First-principles data

* CaSrF4 (P4/nmm, #129): HSE06@PBE calculated smallest direct gap 7.618 eV
* GeSi5 (P31m, #157): HSE03 calculated smallest direct gap 1.246 eV
* Mg2CdZnO4 (Pm), +1.6% biaxial strain in the (001) plane: DFT-r2SCAN calculated smallest direct gap 1.713 eV
* lead tetrafluoride (PbF4) (I4/mmm, #139): GW (G0W0 from PBE) calculated smallest direct gap 3.767 eV
* rutile magnesium fluoride, biaxially strained by +1.5% in the (001) plane: GW (G0W0 from PBE) calculated smallest direct gap 11.02 eV; vs observed: unstrained MgF2 (P42/mnm): band gap 12.2 eV
* W3MoO12 (Pmmm): DFT-PBE calculated smallest direct gap 0.402 eV
* SbGaS2Te (Imm2), at 1 GPa: DFT-r2SCAN (remark: doubtful: the gap is so narrow that the bands may be crossed or inverted) calculated smallest direct gap 0.067 eV
* tantalum pentoxide (Ta2O5) (Cm, #8): HSE06@PBE calculated smallest direct gap 5.077 eV; vs observed: Ta2O5 (Amm2): band gap 4.0 eV (powder, diffuse reflectance)
* ScIn2AlN4 (Cm), on the lattice of In2GaAlN4: DFT-PBE calculated smallest direct gap 1.520 eV
* tetragonal AgI (P4/nmm): GFN1-xTB (tight binding) (remark: doubtful: it relaxed to a cell whose proportions differ from the given one's by over 8%) calculated smallest direct gap 2.779 eV; vs observed: AgI (P63mc): band gap 2.8 eV
* ZrSi2O6 (C222, #21): PBE0@PBE calculated smallest direct gap 7.721 eV
* MgPb2S2Se (Immm, #71), biaxially strained by -3.6% in the (001) plane: DFT-PBE (remark: doubtful: the gap is so narrow that the bands may be crossed or inverted) calculated smallest direct gap 0.848 eV
* GeSiO4 (C2221): DFT-PBEsol calculated smallest direct gap 4.333 eV
* Mo2S3Se (P3m1, #156), [1-100] axis strained by +1%, remaining dimensions unchanged: HSE06@PBE calculated smallest direct gap 1.883 eV
* trigonal tellurium: GW (G0W0 from PBEsol) calculated smallest direct gap 0.456 eV; vs observed: band gap 0.34 eV (298 K)
* SnSe2O6 (P21/c, #14): DFT-PBE calculated smallest direct gap 3.364 eV